Simulation summary

Task: estimate the GFN1-xTB (tight binding) result for monoclinic ordered PbS0.25Se0.25Te0.5 (space group C2).
Answer: maximum zone-centre phonon frequency ω_max of the modelled cell 257.1 cm^-1 and energy difference ΔE with respect to the Pmm2 ordered configuration 9.315 meV per atom

Q: What does PBEsol give for hexagonal Be2Mn intermetallic (space group P63/mmc) (ε_biax = +1.6% in the (0001) plane, all other strains zero)?
A: The ⟨dNN⟩ is 2.170 Å, the smallest first-neighbour distance of manganese is 2.401 Å and the longest Mn–X distance (X = first-shell neighbor) is 2.557 Å.

Q: What does GW (G₀W₀@PBE) give for tetragonal LaNbO4 (lanthanum niobium oxide) (space group P-4m2)?
A: The computed band gap is 2.30 eV.
When LaNbO4 (C2/c) is measured, the optical gap is 4.35 eV (from a fit that allows for excitons, at an unstated temperature, by diffuse reflectance, on a powder).

Q: What does PET-MAD-S 1.6+D3(BJ) (machine-learned potential) give for cubic SrTiO3 (space group Pm-3m)?
A: The cell volume per atom is 11.8 Å^3/atom.
As measured, it has a volume of 11.91 Å³/atom (diffraction).

Task: estimate the rev-vdW-DF2 result for tetragonal CdSnS2 (cadmium tin sulfide) (space group P4mm).
Answer: cell volume per atom 24.5 Å^3/atom

Q: What does revPBE give for IrSn2 (space group Fm-3m)?
A: The cell volume per atom is 22.5 Å^3/atom.
Measurements on IrSn2 (Fm-3m) find a volume of 21.22 Å³/atom (diffraction).

Q: What does PBE give for orthorhombic LuNiGe2 (lutetium nickel germanide) (space group Immm)?
A: The magnetic moment per atom is 0.00 μ_B/atom.

Task: estimate the rev-vdW-DF2 result for hexagonal Be (space group P63/mmc).
Answer: cell volume per atom 7.9 Å^3/atom
In the lab, it shows a volume of 8.11 Å³/atom (diffraction).

Q: What does PBEsol give for a 2D form of TaWS2Se2 (+0.8% in-plane uniaxial strain perpendicular to the shortest lattice vector)?
A: The computed band gap is 0.00 eV.

Q: What does PBE give for cubic Ag2SeBr6 (space group Fm-3m)?
A: The cell volume per atom is 29.6 Å^3/atom.

Task: estimate the r²SCAN result for Mg3Zn3STe5 (space group P3m1).
Answer: electron effective mass m* 0.16 mₑ

Task: estimate the revPBE result for hexagonal SiC (space group P63/mmc).
Answer: DOS within ~0.2 eV of EF 0.114 states/eV per atom

Q: What does r²SCAN give for Ge2Si3 (space group Imm2)?
A: The cell volume per atom is 21.1 Å^3/atom.

Q: What does GFN1-xTB (tight binding) give for orthorhombic In3PAs2 (space group Pmm2)?
A: The lowest q = 0 optical phonon frequency ν_opt (minus sign if imaginary) is 13.38 cm^-1.

Q: What does PBE give for sellaite (MgF2) (biaxial ε∥ = +2%, (001) plane)?
A: The ΔE vs. the undeformed cell is 3.959 meV per atom and the average in-plane stress (tensile positive) is 3.244 GPa.

Q: What does PBEsol give for monoclinic TiSiO4 (space group C2/m) (remark: doubtful)?
A: The electron effective mass m* is 4.94 mₑ.

Q: What does PBEsol give for rhombohedral CdHfO3 (cadmium hafnium oxide) (space group R32)?
A: The E_form is -2.57 eV/atom.

Q: What does PBEsol give for rhombohedral ordered YGa0.5Al0.5O3 (space group R3)?
A: The E_form is -3.02 eV/atom.

Task: estimate the LDA result for monoclinic Hg2ZnTe3 (mercury zinc telluride) (space group C2) (ε_biax = +2% in the (001) plane, all other strains zero).
Answer: computed direct band gap 0.787 eV

Q: What does PBEsol give for a 2D form of ordered NbSe1.5Te0.5?
A: The DOS within ~0.2 eV of EF is 0.846 states/eV per atom.

Q: What does SevenNet-0 (machine-learned potential) give for Fe2CoPd2Ni3 (space group C2/m)?
A: The cell volume per atom is 12.1 Å^3/atom.

Q: What does LDA give for cubic MnS (manganese sulfide) (space group Fm-3m) (remark: not the ground state)?
A: The DOS within ~0.2 eV of EF is 0.575 states/eV per atom, the mean Fermi velocity ⟨vF⟩ is 6.069 10⁵ m/s, the spin polarization near the Fermi level is -18.82 % and the maximum local spin moment is 4.155 μ_B.
In the lab, MnS (Fm-3m) shows an ordered moment of 4.54 μB (powder, for Mn, 4.2 K, neutron diffraction).

Q: What does HSE06@PBE give for Rb5Cl4I (space group P4/mmm) (at 1.5 GPa)?
A: The computed band gap is 5.08 eV.

Task: estimate the HSE06 result for cubic SiC7 (space group P-43m).
Answer: computed direct band gap 4.427 eV